Calculated properties

Crystal, Symmetry, Method, Volume [Å³/atom], measured
wurtzite GaP, P63mc, r2SCAN meta-GGA, 20.6, GaP (F-43m): volume = 20.24 Å³/atom (diffraction)